DFT results

OFR2 run on monoclinic PbZn3Se2Te2 [Cm] finished: average volume per atom = 27.6 Å^3/atom
r²SCAN+D3(BJ) run on monoclinic In3TeS2 [C2/m] finished: theoretical density = 4.924 g/cm3, average nearest-neighbor distance ⟨d_NN⟩ = 2.582 Å, unit cell dimension a = 6.937 Å, b-axis length = 12.05 Å, cell length c = 8.844 Å, β (conventional cell) = 102.0 degrees
r²SCAN run on monoclinic Ag2ZnGeS3Te [Cm] (remark: doubtful) finished: m_h* (harmonic average over directions) = 0.757 m_0
B3LYP run on CdIn2SiO6 [R3], +1.5% biaxial strain in the (0001) plane finished: computed lowest direct bandgap = 3.459 eV
r²SCAN run on AlB2 [P6/mmm], +1% uniaxial strain along [0001] finished: unit cell dimension a = 2.994 Å, cell length c = 3.294 Å, theoretical density = 3.156 g/cm3, average nearest-neighbor distance ⟨d_NN⟩ = 1.948 Å, d_min(B–first shell) = 1.729 Å, longest B bond length in the first coordination shell = 1.729 Å; vs experiment: unstrained AlB2 (P6/mmm): density 3.19 g/cm³ (298 K); unstrained AlB2 (hexagonal, P6/mmm): a = 3, c = 3.24 Å
PET-OMat-S (machine-learned potential) run on monoclinic CuNiGe3O8 [Cm], biaxially strained by -0.75% in the (100) plane finished: E_strain = 1.420 meV atom⁻¹, mean in-plane stress (negative in compression) = -2.861 GPa
HSE run on trigonal AgAlS2 [P3m1] finished: computed band-gap energy = 2.84 eV; vs experiment: AgAlS2 (I-42d): band gap 3.13 eV (single crystal, room-temperature gap)
LDA run on trigonal CMo2 [P-3m1] finished: average volume per atom = 12.1 Å^3/atom